Simulation summary

cubic AlNiCoNb (space group F-43m), -0.5% biaxial strain in the (001) plane by revTPSS → V/N 12.9 A^3/atom
tetragonal SiC (space group P-4m2), +0.5% biaxial strain in the (001) plane by PET-OMat-S (machine-learned potential) → V/N 10.9 A^3/atom [expt.: unstrained SiC (R3m): volume = 10.36 Å³/atom (diffraction)]
cubic Mo7Zr4Ge6 (space group Im-3m) by MACE-MPA-0 (machine-learned potential) → V/N 17.3 A^3/atom
body-centered cubic Ar by r2SCAN+D3(BJ) → V/N 38.1 A^3/atom